Computed values

Compound, Space group, Case, lab value, Theory, Remark, Result
VTiSi₂, No. 65, +3% uniaxial strain along [001], -, DFT-PBEsol, -, "density of states within about 0.2 eV of the Fermi level 0.648 states/eV per atom; mean Fermi velocity 3.240 10⁵ m/s; uniaxial stress, positive in tension 4.360 GPa"
KS (dipotassium disulfide), No. 194, -, -, DFT-PBEsol, -, volume 29.2 Å³ per atom
HgRuP₂, No. 160, -, -, DFT-PBE, -, calculated band gap 0.00 eV
Ca2Cl3Br, P-6m2, -, -, DFT-PBEsol, doubtful, hole mass (harmonic mean over directions) 3.617 m_e
KNO3 phase IV, Pnma, "+3% biaxial strain in the (001) plane, other dimensions held", -, DFT (LDA), -, mean distance to the nearest neighbour 1.547 Å; shortest distance from O to its first shell of neighbours 1.251 Å; longest distance from O to its first shell of neighbours 1.254 Å
TaNb3C4, Cmmm, +1% biaxial strain in the (001) plane, -, DFT-PBE, -, lattice constant a 6.400 Å; lattice constant b 9.056 Å; lattice constant c 3.151 Å; density 9.232 g/cm³; mean distance to the nearest neighbour 2.243 Å; shortest distance from C to its first shell of neighbours 2.235 Å
Si (elemental silicon), -, freestanding sheet, -, DFT-HSE06, doubtful, work function 4.65 eV
TaP (tantalum monophosphide), No. 109, -, "highest zone-centre phonon 410.9 cm⁻¹ (non-centrosymmetric body-centred tetragonal (NbAs type), single crystal, 300 K, polarized micro-Raman)", PET-OMAD-S (machine-learned potential), without LO-TO splitting, top optical phonon 394 cm⁻¹